Simulation summary

r2SCAN+U run on Na5Mn3Sb2O10 (P1) (remark: the magnetic order is undecided) finished: net magnetic moment μ = 0.25 Bohr magnetons per atom
PBEsol run on ScNiBC (P4/nmm), wavelength: 633, thickness: 10 finished: minimum principal-axis plasma energy ħω_p,min = 2.74 eV, ωp,mid/ωp,max (principal values) = 0.76, R(633 nm) = 50 %, Q_LSP (−ε′/ε″) at 633 nm = 0.00, CIE 1976 lightness (L*) = 76, a* (redness/greenness) = 0.00
r2SCAN+rVV10 run on VZn2 (I4/mmm) finished: shear modulus = 57 GPa, Young's modulus E = 147 GPa
a model fitted to full electron-phonon transport (PBEsol, on bands fitted to HSE06's) run on InGeO3 (P-31m) finished: highest direction-averaged electron power factor (PF), modelled by a fit to full matrix elements = 3.8 μW/(cm K²)
r2SCAN run on Cu3Cr4Se8 (Imm2) finished: width of the spectral range with hyperbolic behavior = 0.00 eV, chroma = 4, CIE 1976 lightness (L*) = 68, a* (redness/greenness) = -3, color coordinate b* = 2, minimum principal-axis plasma energy ħω_p,min = 1.71 eV
r2SCAN run on Ca3ZnSi2 (Pnma) finished: cell volume per atom = 24.9 Å³/atom
r2SCAN+rVV10 run on Ca4MnSe5 (I-4) (remark: the magnetic order is undecided) finished: largest site-resolved magnetic moment = 4.32 μB, saturation magnetic polarisation Js = 0.18 T, energy advantage of parallel spin alignment over the best alternative arrangement = 0.0 meV per magnetic atom
HSE06+D3 run on germanium disulfide (GeS2) (P4_2/nmc) finished: cell volume per atom = 21.4 Å³/atom; vs expt.: GeS2 (I-42d): volume = 22.88 Å³/atom (diffraction)